{"compound": "orthorhombic TiBaO₃", "method": "LDA", "remark": "doubtful", "hole eff. mass (directional harmonic avg.) [m0]": 1.375}
{"compound": "GaScO₃", "space_group": "P6₃/mmc, #194", "method": "PBEsol", "hole eff. mass (directional harmonic avg.) [m0]": 1.070}
{"compound": "IrTe2", "space_group": "P-3m1", "method": "PET-OMat-S (machine-learned potential)", "frequency of the lowest Γ-point optical mode (negative values denote imaginary frequencies) [cm-1]": 114.8}
{"compound": "ordered Mg₀.₅Zn₀.₅SiN₂", "space_group": "P2₁, #4", "system": "[100] axis strained uniaxially by +1.6%", "method": "PBE", "calculated smallest direct gap [eV]": 3.957}
{"compound": "KYZn6P5", "space_group": "I4mm", "method": "PBE", "volume per atom [A^3/atom]": 19.5}
{"compound": "ordered In₀.₁Ga₀.₁Al₀.₈As", "space_group": "Cm, #8", "system": "(100)-plane biaxial strain: -1%", "method": "PBE", "maximum first-shell bond length around arsenic [Å]": 2.639, "out-of-plane strain ε⊥ for the (100) orientation [%]": 0.607}
{"compound": "B2 ZrPd", "space_group": "Pm-3m", "method": "PBEsol", "formation energy from the elements [eV per atom]": -0.59, "expt.": "ZrPd (Cm): formation enthalpy -122.6 kJ/mol, or -0.6353 eV/atom (high-temperature mixing calorimetry at 1400 K)"}
{"compound": "chalcopyrite InCuSe₂", "system": "(001)-plane biaxial strain: +1%", "method": "PBEsol", "volume per atom [A^3/atom]": 24.3, "expt.": "unstrained InCuSe2 (I-42d): volume 24.26 Å³/atom (diffraction)"}
{"compound": "Sn₈AuCo", "space_group": "C222, #21", "method": "PBE", "formation energy from the elements [eV per atom]": -0.02}
{"compound": "PbSiO₃", "space_group": "Pm-3m, #221", "method": "r²SCAN", "ν_VRH": 0.256, "longitudinal sound velocity vl (polycrystalline) [km/s]": 6.635, "vt (polycrystal) [km/s]": 3.799, "Debye temperature derived from elastic moduli [K]": 578.8}
{"compound": "SnBi₂Au₂Sb", "space_group": "Pmm2, #25", "method": "MACE-MPA-0 (machine-learned potential)", "remark": "doubtful: it relaxed to a cell whose proportions differ from the given one's by over 8%", "volume per atom [A^3/atom]": 28.0}
{"compound": "Mg5Zn2O7", "space_group": "C2/m", "system": "+3% uniaxial strain along [010]", "method": "r²SCAN", "volume per atom [A^3/atom]": 9.6}
{"compound": "InAg", "space_group": "P-6m2, #187", "method": "r²SCAN+rVV10", "calculated E_gap [eV]": 0.00}
{"compound": "GeSiN₂O", "space_group": "P2₁, #4", "system": "(100) plane strained biaxially by +1.5%, remaining dimensions unchanged", "method": "r²SCAN", "calculated smallest direct gap [eV]": 4.188}
{"compound": "ordered Na₀.₂₅Li₁.₇₅O", "space_group": "R-3m, #166", "method": "LDA", "remark": "doubtful: it includes the strain energy of another functional's geometry", "formation energy from the elements [eV per atom]": -1.71}
{"compound": "Zn₂Ti Laves phase", "method": "PBEsol", "ρ_calc [g/cm3]": 6.900, "mean distance to the closest neighbouring atom [Å]": 2.583, "unit-cell edge length a [Å]": 4.978, "cell length c [Å]": 8.012, "Ti-site bond length averaged over the 16 nearest neighbours [Å]": 2.933, "expt.": "a = 5.064, c = 8.21 Å (MgZn2 type (C14), X-ray diffraction)"}
{"compound": "WZ InP", "method": "WC", "compression modulus [GPa]": 68, "expt.": "InP (F-43m): bulk modulus 71 GPa (from measured elastic constants)"}
{"compound": "AgSb₂AlSe₅", "space_group": "P3m1, #156", "method": "r²SCAN+rVV10", "volume per atom [A^3/atom]": 23.6}
{"compound": "ordered Sn₀.₅Si₀.₅O₂", "space_group": "Cmmm, #65", "system": "(001) plane strained biaxially by -1.5%, remaining dimensions unchanged", "method": "LDA", "strain energy [meV per atom]": 7.738, "average of the two in-plane principal stresses (tension taken as positive) [GPa]": -8.952}
{"compound": "InAlP2", "space_group": "R3m", "system": "+1% biaxial strain in the (0001) plane", "method": "vdW-DF-cx", "remark": "doubtful", "me* [m0]": 0.38}
{"compound": "ordered W₀.₅Mo₀.₅RuCo₂", "space_group": "Amm2, #38", "system": "(001) plane strained biaxially by +3%, remaining dimensions unchanged", "method": "PET-OMat-S (machine-learned potential)", "strain energy [meV per atom]": 39.39, "average of the two in-plane principal stresses (tension taken as positive) [GPa]": 15.73}
{"compound": "ZrAs", "space_group": "Fm-3m", "system": "+0.5% biaxial strain in the (001) plane", "method": "PET-OMAD-S (machine-learned potential)", "volume per atom [A^3/atom]": 19.9, "expt.": "unstrained ZrAs (P63/mmc): volume 20.16 Å³/atom (diffraction)"}
{"compound": "orthorhombic MgGeN₂", "space_group": "Pna2₁, #33", "system": "(001)-plane biaxial strain: -0.75%", "method": "PBEsol+D3", "hole eff. mass (directional harmonic avg.) [m0]": 0.572, "strain energy [meV per atom]": 1.362, "average of the two in-plane principal stresses (tension taken as positive) [GPa]": -2.466}
{"compound": "NaLiSiH6", "space_group": "F-43m", "system": "-0.5% uniaxial strain along [111]", "method": "PBE", "remark": "doubtful", "frequency of the lowest Γ-point optical mode (negative values denote imaginary frequencies) [cm-1]": -71.43}